At the rev-vdW-DF2 level, monoclinic ScSb3Se4Te2 (Cm, monoclinic) (uniaxial strain ∥ [010]: -1%) shows a harmonic average of the effective mass of holes over crystal directions of 0.342 mₑ, a strain energy of 0.602 meV/atom and a σ_uniaxial (tensile > 0) of -0.651 GPa.
At the TASK level, MnTcF6 (Fm-3m) (spins ferromagnetic) shows a net magnetic moment μ of 0.25 μB/atom.
At the r2SCAN+SOC level, fct iron platinum shows a net magnetic moment μ of 1.76 μB/atom. Measurements on FePt (P4/mmm) find a net moment of 1.7 μB/atom.
At the DFT-HSE06 level, tetragonal FeZn2InN (P4/mmm, tetragonal) (remark: not the ground state) shows a density of states within about 0.2 eV of the Fermi energy of 0.341 states/eV per atom, an electron spin polarization in an energy window around EF of -14.27 % and a largest on-site spin moment of 3.187 μ_B.
At the PET-MAD-S 1.6 (machine-learned potential) level, tetragonal Ba2Ag4CuGe3 (P-4m2, tetragonal) (remark: without LO-TO splitting) shows a highest-frequency Γ mode without LO–TO splitting of 173 cm-1.
At the MS-PBEl level, TaMo7 (P4/mmm) (-2.4% uniaxial strain along [110], other dimensions held) (remark: doubtful) shows a density of states within about 0.2 eV of the Fermi energy of 0.479 states/eV per atom.
According to rSCAN, a sheet of BiSb3SeTe5 (+4% uniaxial strain in its plane, at right angles to a shortest lattice vector) (remark: doubtful) has an electron affinity (EA) of 4.53 eV.
At the r2SCAN+SOC level, PuIr3B2 (P6/mmm) (+2.4% biaxial strain in the (0001) plane) shows a density of states within about 0.2 eV of the Fermi energy of 0.537 states/eV per atom, a largest on-site spin moment of 5.178 μ_B and a largest single-atom μ_orb (magnitude) of 1.524 μ_B.
At the DFT-PBEsol level, monoclinic ordered CdS0.2Te0.8 (C2/m, monoclinic) shows an atomic volume of 25.5 Å^3/atom.
At the PBEsol+SOC level, HfMo2 (Fd-3m) shows a density of states within about 0.2 eV of the Fermi energy of 0.523 states/eV per atom.
At the DFT-PBEsol level, Cs4Ca4AsPSb2 (Aem2) shows an atomic volume of 38.4 Å^3/atom.
According to PBEsol+SOC, UIr2 (Fd-3m) (remark: doubtful) has a density of states within about 0.2 eV of the Fermi energy of 1.675 states/eV per atom, a largest on-site spin moment of 0.826 μ_B and a largest single-atom μ_orb (magnitude) of 0.676 μ_B.